DFT results

Zn2SiO4-I; rVV10; volume 12.9 Å³/atom [expt.: volume = 12.52 Å³/atom (diffraction)]
SrGeO3 in Pm-3m; HSEsol; isotropic shear modulus 144 GPa; isotropic Young's modulus 352 GPa; isotropic Poisson's ratio 0.220; elastic constant C11 362 GPa; elastic constant C12 133 GPa; elastic constant C13 133 GPa
rock-salt CrN in Fm-3m; BEEF-vdW (remark: without LO-TO splitting); highest zone-center phonon 519 cm-1 [expt.: CrN (Fm-3m): highest zone-centre phonon = 403 cm⁻¹ (film, 300 K, far-infrared ellipsometry)]
Ni3Si in Pm-3m; LDA; lattice constant a 3.428 Å [expt.: a = 3.504 Å (Cu3Au type)]
Li2In2SiSe6 in Cc, monoclinic; r2SCAN+rVV10; theoretical least direct gap 1.95 eV [expt.: band gap = 2.54 eV (powder)]
beta-HfB2O5; HSE06, corrected for spin-orbit coupling; theoretical least direct gap 6.44 eV
Tl in P63/mmc; AM05; elastic constant C33 55.4 GPa; elastic constant C44 7.9 GPa; elastic constant C66 4.3 GPa [expt.: C33 = 52.8 GPa (single crystal, 300 K, ultrasonic pulse-echo), C44 = 7.27 GPa (alpha, hcp, single crystal, 295 K, adiabatic), C66 = 2.7 GPa (hexagonal, single crystal, 298 K)]
Na2Ti3O7 in P21/m, monoclinic; PET-OMat, harmonic, on a structure that the potential relaxed and DFT didn't (remark: without LO-TO splitting); highest zone-center phonon 882 cm-1